Computed values

formula	symmetry	system	method	remark	result	expt.
YCuOTe	P4/nmm	at 5 GPa	HSE06 hybrid DFT	-	unit-cell parameter a 3.927 Å; unit cell dimension c 9.154 Å; mass per unit volume 6.965 g cm⁻³; average distance from each atom to its closest neighbor 2.428 Å; ⟨d_NN⟩ (Te site, 4-fold coordination) 2.622 Å	-
Ga2Al2BSb5	R3m	-	PET-OMAD-S (machine-learned potential)	without LO-TO splitting	maximum zone-center phonon frequency (no LO-TO splitting) 540 cm^-1	-
FeLiO3	R-3	-	r2SCAN meta-GGA	-	highest spin magnetic moment among all atomic sites 2.378 μ_B	-
Sc2CuO	R3m	-	r2SCAN meta-GGA	-	lowest zone-center optical phonon frequency (negative if imaginary) 146.2 cm^-1	-
B7N4P3	I-4m2	-	GFN1-xTB (tight binding)	-	calculated minimum direct band gap 2.740 eV	-
Zn3Hg2S2Te3	R3m	-	DFT (PBEsol)	-	B_0 52 GPa	-
InPb	P4/mmm	-	r2SCAN meta-GGA	-	electronic DOS in a window of about ±0.2 eV centered on the Fermi energy 0.490 states/eV per atom; average Fermi velocity 12.77 10⁵ m/s	-
CuLaBN	P4/nmm	-	r2SCAN meta-GGA	-	C33 225.9 GPa; C44 74.93 GPa; Poisson's ratio (Voigt–Reuss–Hill average) 0.289; isotropic aggregate V_P 5.721 km/s; shear sound speed (polycrystalline) 3.116 km/s; elastic Debye temperature θ_D 433.5 K	-
NbAg3O4	Imm2	-	DFT (PBEsol)	-	mass per unit volume 5.944 g cm⁻³; average distance from each atom to its closest neighbor 1.960 Å; unit-cell parameter a 7.406 Å; b 7.467 Å; unit cell dimension c 4.856 Å; first-shell ⟨d⟩ at the Ag site 2.441 Å	-
WCaSe2O2	I41	-	r2SCAN meta-GGA	-	volume per atom 20.1 A^3/atom	-
PtIrW2	Pmmm	-	DFT-LDA	-	electronic DOS in a window of about ±0.2 eV centered on the Fermi energy 0.556 states/eV per atom; average Fermi velocity 4.909 10⁵ m/s	-
In2Ga3As4Sb	R3m	-2% biaxial strain in the (0001) plane	PET-OMAD-S (machine-learned potential)	without LO-TO splitting	maximum zone-center phonon frequency (no LO-TO splitting) 253 cm^-1	-
ordered InAs0.6Sb0.4	R3m	-	DFT (PBEsol)	doubtful	lattice thermal conductivity κ_L along c at 300 K 8.269 W m⁻¹ K⁻¹	-
ordered Al0.5Ga0.5Se	Cm	-	HSE06+D3(BJ)	-	lowest zone-center optical phonon frequency (negative if imaginary) 55.21 cm^-1	-
TiSi2-type TiGe2	-	under uniaxial strain of -1.5% in the [001] direction, other dimensions fixed	DFT-LDA	-	electronic DOS in a window of about ±0.2 eV centered on the Fermi energy 0.355 states/eV per atom; total energy per atom referenced to zero strain 3.533 meV atom⁻¹; uniaxial normal stress (compression negative) -5.478 GPa	-
Y2Se3	P-3m1	-	HSE12	-	calculated minimum direct band gap 2.552 eV	-
InCuZrHf	I4/mmm	P = 15 GPa	HSE06 hybrid DFT	-	lowest zone-center optical phonon frequency (negative if imaginary) 92.63 cm^-1	-
Pt3Co	R-3m	-	HSE06 hybrid DFT	-	ΔH_f -0.29 eV per atom	-
chalcopyrite ZnSiAs2	I-42d	-	HSE06 hybrid DFT	-	calculated band gap E_g 1.80 eV	band gap 1.7 eV
MoNa2OBr5	I4mm	-	DD-PBE0	not the ground state	calculated band gap E_g 4.05 eV	-
NaCa2TaO5	Immm	-	HSE06 hybrid DFT	-	volume per atom 14.0 A^3/atom	-
Zn2Pt2Ba	I4/mmm	-	HSE12	-	electronic DOS in a window of about ±0.2 eV centered on the Fermi energy 0.228 states/eV per atom	-
InCsS2	I4/mcm	-	r2SCAN meta-GGA	-	calculated band gap E_g 2.67 eV	-
CV2	P-3m1	-1.2% uniaxial strain parallel to [11-20]	HSE06 hybrid DFT	doubtful	average Fermi velocity 2.974 10⁵ m/s	-
Pt2RhRu	P4/mmm	-	PET-OMAD-S (machine-learned potential)	-	Hill-averaged shear modulus G_H 146.9 GPa; VRH-averaged elastic modulus E 377.3 GPa; C11 452.4 GPa; C12 200.0 GPa; C13 219.5 GPa; C33 436.0 GPa	-
orpiment (As2S3)	-	-	PET-OMat-S+D3(BJ) (machine-learned potential)	-	volume per atom 22.2 A^3/atom	volume 23.38 Å³/atom (diffraction)
GaAgGe5	P4/mmm	-	MACE-MPA-0 (machine-learned potential)	-	volume per atom 20.1 A^3/atom	-
NbTaZr2Ge2	Immm	-	DFT-LDA	-	volume per atom 17.8 A^3/atom	-
Cu2Te2S	C2/m	-	vdW-DF-cx	-	calculated band gap E_g 0.00 eV	-
CdSb2	I4122	-	HSE12s	without LO-TO splitting	maximum zone-center phonon frequency (no LO-TO splitting) 184 cm^-1	-
CaGe4O9	C2	+0.5% biaxial strain in the (010) plane	PBE0-1/3	-	calculated minimum direct band gap 6.743 eV	-
KAgTl2O2	Cm	on the lattice of KNaTl2O2	r2SCAN meta-GGA	without LO-TO splitting	maximum zone-center phonon frequency (no LO-TO splitting) 363 cm^-1	-